Simulation summary

According to LDA, Cs2CoAsI (Ima2) has a lattice parameter a of 6.369 Å, a unit-cell parameter b of 14.33 Å, a cell length c of 7.437 Å, a crystal density of 5.152 g/cm^3 and a nearest-neighbor distance averaged over all atoms of 2.789 Å.
According to PBE+U, orthorhombic NaV₆O₁₅F (Amm2, #38) has a lattice parameter a of 3.666 Å, a unit-cell parameter b of 10.13 Å and a cell length c of 14.25 Å.
At the r2SCAN level, monoclinic Zr₂NbWC₄ (C2/m, #12) (+1.2% uniaxial strain along [100]) shows a lattice parameter a of 10.85 Å, a unit-cell parameter b of 3.200 Å, a cell length c of 5.547 Å, a crystal density of 8.882 g/cm^3, a nearest-neighbor distance averaged over all atoms of 2.246 Å and a minimum first-shell distance around Zr of 2.317 Å.
According to r2SCAN, Hf2ZrCN (R3m) has a lattice parameter a of 3.274 Å, a cell length c of 23.77 Å, a crystal density of 10.70 g/cm^3 and a nearest-neighbor distance averaged over all atoms of 2.235 Å.
At the PBE level, rhombohedral MgPr₃Ni₁₄ (R3m, #160) shows a lattice parameter a of 4.977 Å and a cell length c of 36.05 Å.
According to PBE, tetragonal Hf₄Nb₅Fe₄Sn (I4/mcm, #140) has a lattice parameter a of 13.64 Å and a cell length c of 5.227 Å.
In experiments on unstrained Ti4Nb3Al9 (P4/mmm), a = 5.607, c = 8.27 Å (X-ray diffraction). According to PBEsol, Ti4Nb3Al9 (P4/mmm) (-2% biaxial strain in the (001) plane) has a lattice parameter a of 5.487 Å, a cell length c of 8.284 Å, a crystal density of 4.748 g/cm^3, a nearest-neighbor distance averaged over all atoms of 2.740 Å, a minimum first-shell distance around Ti of 2.743 Å and a largest Ti–ligand distance in the first coordination shell of 2.840 Å.
According to PBE, Hf2Zr2CN3 (R-3m) has a lattice parameter a of 3.251 Å, a cell length c of 31.88 Å, a crystal density of 10.13 g/cm^3, a nearest-neighbor distance averaged over all atoms of 2.273 Å, a minimum first-shell distance around C of 2.294 Å and a largest C–ligand distance in the first coordination shell of 2.294 Å.
In experiments on unstrained MgO (magnesia, Fm-3m), the density is 3.58 g/cm³. At the PBEsol level, wurtzite MgO (P6₃mc, #186) (-0.8% uniaxial strain along [11-20]) shows a lattice parameter a of 3.298 Å, a cell length c of 5.044 Å, a crystal density of 2.831 g/cm^3, a nearest-neighbor distance averaged over all atoms of 1.972 Å, a minimum first-shell distance around O of 1.972 Å and a largest O–ligand distance in the first coordination shell of 1.990 Å.
At the PBEsol level, tetragonal Rb₂ScAgCl₆ (P4/mmm, #123) (+2% uniaxial strain along [110]) shows a lattice parameter a of 7.414 Å, a cell length c of 5.005 Å, a crystal density of 3.240 g/cm^3, a nearest-neighbor distance averaged over all atoms of 2.692 Å, a minimum first-shell distance around Rb of 3.606 Å and a largest Rb–ligand distance in the first coordination shell of 3.707 Å.
At the r2SCAN level, Sn2TiTaO6 (Pmm2) (+2% biaxial strain in the (001) plane) shows a lattice parameter a of 4.055 Å, a unit-cell parameter b of 8.185 Å, a cell length c of 3.996 Å, a crystal density of 7.040 g/cm^3, a nearest-neighbor distance averaged over all atoms of 2.015 Å and an out-of-plane strain normal to (001) of -2.877 %.
At the r2SCAN level, tetragonal Sr₂ZrHfO₆ (P4/mmm, #123) (at 8 GPa) shows a lattice parameter a of 4.070 Å, a cell length c of 8.142 Å, a crystal density of 6.660 g/cm^3 and a nearest-neighbor distance averaged over all atoms of 2.198 Å.